Calculated properties

Q: What does PBE give for orthorhombic SbOF [#20]?
A: The magnetic moment per atom is 0.0 Bohr magnetons per atom.

Q: What does r²SCAN give for tetragonal LaPtAlSi₂ [#107]?
A: The magnetic moment per atom is 0.0 Bohr magnetons per atom.

Task: estimate the r²SCAN result for tetragonal Cu₂ZnO₄ [#88].
Answer: enthalpy of formation -0.9 eV/atom

Q: What does vdW-DF-cx give for hexagonal TaSe₂ [#194]?
A: The magnetic moment per atom is 0.0 Bohr magnetons per atom.

Task: estimate the GW (G0W0@r2SCAN) result for rhombohedral RaHfF₆ [#148].
Answer: calculated electronic band gap 11.7 eV

Q: What does r2SCAN+rVV10 give for Ti2IBr3 [Pmn21]?
A: The volume per atom is 28 Å^3/atom.

Task: estimate the r²SCAN result for monoclinic Pd(BF₄)F₃ [#13].
Answer: calculated electronic band gap 0.0 eV

Q: What does r2SCAN+U+rVV10 give for Ruddlesden-Popper Sr3Cr2O7 [I4/mmm]?
A: The magnetic moment per atom is 0.0 Bohr magnetons per atom.

Q: What does r²SCAN give for tetragonal Sc₄Ru₃Cu₄Zn₇ [#123]?
A: The volume per atom is 15 Å^3/atom.

Q: What does r²SCAN give for tetragonal RbFeAlF₇ [#99]?
A: The enthalpy of formation is -3.2 eV/atom.

Q: What does r²SCAN give for tetragonal LaMnRhSi₂ [#119]?
A: The density ρ is 6.59 g/cm^3, the formation energy with respect to competing phases is -1 meV per atom, the energy of cohesion is 5.27 eV/atom and the DOS(E_F) is 0.41 per eV per atom.

Task: estimate the r2SCAN+U result for orthorhombic CsO₂ [#71].
Answer: magnetic moment per atom 0.3 Bohr magnetons per atom

Task: estimate the r2SCAN+rVV10 result for orthorhombic SrPbI₄ [#74].
Answer: enthalpy of formation -1.3 eV/atom

Q: What does PBE give for trigonal CsKIBr [#156]?
A: The enthalpy of formation is -1.6 eV/atom.

Task: estimate the PBE result for Zr4Ru5Rh2As6 [I-4m2].
Answer: enthalpy of formation -0.7 eV/atom

Task: estimate the r²SCAN result for monoclinic AgInF₄ [#15].
Answer: enthalpy of formation -2.2 eV/atom

Q: What does r²SCAN give for tetragonal MnIr₃Pt₂Cu₂ [#123]?
A: The enthalpy of formation is -0.2 eV/atom.

Task: estimate the r²SCAN result for monoclinic Th(CO₃)(TeO₃) [#14].
Answer: volume per atom 16 Å^3/atom

Task: estimate the r²SCAN result for tetragonal MnIrPtZn [#99].
Answer: volume per atom 14 Å^3/atom

Q: What does PBE give for KNbO2 [P63/mmc]?
A: The magnetic moment per atom is 0.0 Bohr magnetons per atom.

Task: estimate the r²SCAN result for rhombohedral Yb₂SnF₆ [#166].
Answer: volume per atom 17 Å^3/atom

Q: What does a test of r2SCAN's magnetic order (no splitting calculated) give for monoclinic Cu₂(PO₄)F [#15]?
A: The average altermagnetic splitting ⟨ΔE⟩ from HSE06 is 0.000 eV.

In the lab, GdH2 (Fm-3m) shows a volume of 12.43 Å³/atom (diffraction).
Q: What does PBE give for GdH2 [Fm-3m]?
A: The volume per atom is 12 Å^3/atom.

Task: estimate the r²SCAN result for hexagonal NdFeRh₃B [#191].
Answer: density ρ 9.47 g/cm^3, formation energy with respect to competing phases 33 meV per atom and DOS(E_F) 0.60 per eV per atom